Calculated properties

Formula	Space group	System	Method	Remark	CBM effective mass [mₑ]	measured
ordered In0.6Al0.4P0.2Sb0.8	C2	+3% biaxial strain in the (001) plane	HSE06	-	0.06	-
Ba2Ga2O5	Imma	-	SCAN	-	0.23	-
Bi2S3	Pccn	-	r2SCAN	doubtful	0.36	Bi2S3 (Pnma): electron mass = 0.76 m_e (polycrystal, 3.4e+19 carriers per cm³, 295 K)
BeP2	P2_1/c	at 5 GPa	PBEsol	doubtful	0.42	-
Kr	Fm-3m	at 6 GPa	revTPSS	-	0.36	Kr (solid, Fm-3m) at ambient pressure: electron mass = 0.5 m_e (from Wannier series of methyl iodide impurity, impurity absorption spectra)
Rb2BaZn2S4	P1	-	PBEsol	-	0.30	-
ordered Rb0.4Na0.6Br	C2/m	+0.5% uniaxial strain along [001]	r2SCAN	-	0.37	-
In8AsP3Sb4	C2	-	r2SCAN	-	0.02	-
K2PdHg2Cl8	C2/m	-1.5% biaxial strain in the (100) plane	LDA	doubtful: it relaxed to a cell whose proportions differ from the given one's by over 8%	1.57	-
ordered Rb0.25Li0.75TaO3	Im-3	-	PBEsol	doubtful	0.48	-
In4Ga2Te3Se3	P3m1	-	mBEEF	-	0.14	-
PbAs2O6	P-31m	-	PBEsol	-	0.35	-
Ge2Bi2Te5	-	2D slab	TASK	doubtful: the result may have an error that comes from the set-up or the analysis	1.41	-
WMo2S6	-	2D slab	r2SCAN	-	0.38	-
ordered Be3Cd0.5Hg0.5Te4	F-43m	-	LDA	-	0.14	-
C8H26Al2N4	P-1	-	rVV10	doubtful: the cell isn't fully relaxed	1.15	-